tetragonal F2Pd was studied in GGA-PBEsol, where its computed band-gap energy equals 0.0 eV.
Within GGA-PBE, Al2MgO4 spinel (space group Fd-3m, #227) is found to have a computed band-gap energy of 5.4 eV.
Within PBE0, zinc-blende GaSb (space group F-43m) is found to have a computed band-gap energy of 1.5 eV. Experimentally, it has a band gap of 0.68 eV (300 K).
2H-SZn was studied in HSEsol, where its computed band-gap energy equals 3.4 eV. Experiment gives it a band gap of 3.91 eV (2H, 2 K, gap at Gamma).
Within HSE06@PBE, N2SiZn (space group R3m, #160) is found to have a computed band-gap energy of 2.2 eV.
Within DFT-LDA, B2NP (space group Amm2, #38) (-4.5% uniaxial deformation along [100]) is found to have a computed band-gap energy of 0.0 eV.
Within WC, InP (-0.5% (001) biaxial strain) is found to have a computed band-gap energy of 0.5 eV. In the lab, unstrained InP (zincblende, F-43m) shows a band gap of 1.42 eV (direct).
BeSe2Zn (space group R3m, #160) (+1.5% biaxial strain in (0001), no Poisson relaxation) was studied in GGA-PBEsol, where its computed band-gap energy equals 2.1 eV.
Within DFT-LDA, AlNbRu2 (space group P4/mmm, #123) is found to have a computed band-gap energy of 0.0 eV.
Within HSE, Al2As3In (space group P3m1, #156) (cell parameters taken from InAl2Sb3) is found to have a computed band-gap energy of 0.2 eV.
Within HSE06@PBE, tetragonal rutile O2Sn is found to have a computed band-gap energy of 2.7 eV. In experiments on it, the band gap is 3.8 eV (rutile, powder, UV-vis-NIR diffuse reflectance).
Within HSE06@PBE, monoclinic ZrO2 (space group P21/c) (at 12 GPa) is found to have a computed band-gap energy of 6.2 eV. Experiment gives ZrO2 (P21/c) at ambient pressure a band gap of 5.5 eV.
Within GGA-PBEsol, C6Ca (space group Pm-3m, #221) is found to have a computed band-gap energy of 0.0 eV. Experimentally, C6Ca (R-3m) has a band gap of 0 eV (a metal, no gap).
Within r²SCAN, AlN (+2% (0001) biaxial strain) is found to have a computed band-gap energy of 4.5 eV. As measured, unstrained AlN (P63mc) has a band gap of 6.1 eV (direct).
Ag (pressurized to 9 GPa) was studied in r²SCAN, where its computed band-gap energy equals 0.0 eV. When Ag (Fm-3m) at ambient pressure is measured, the band gap is 0 eV (a metal, no gap).
Within GGA-PBE, rock-salt CaS (+2.4% biaxial strain in (001), no Poisson relaxation) is found to have a computed band-gap energy of 2.4 eV. When unstrained CaS (Fm-3m) is measured, the band gap is 4.4 eV.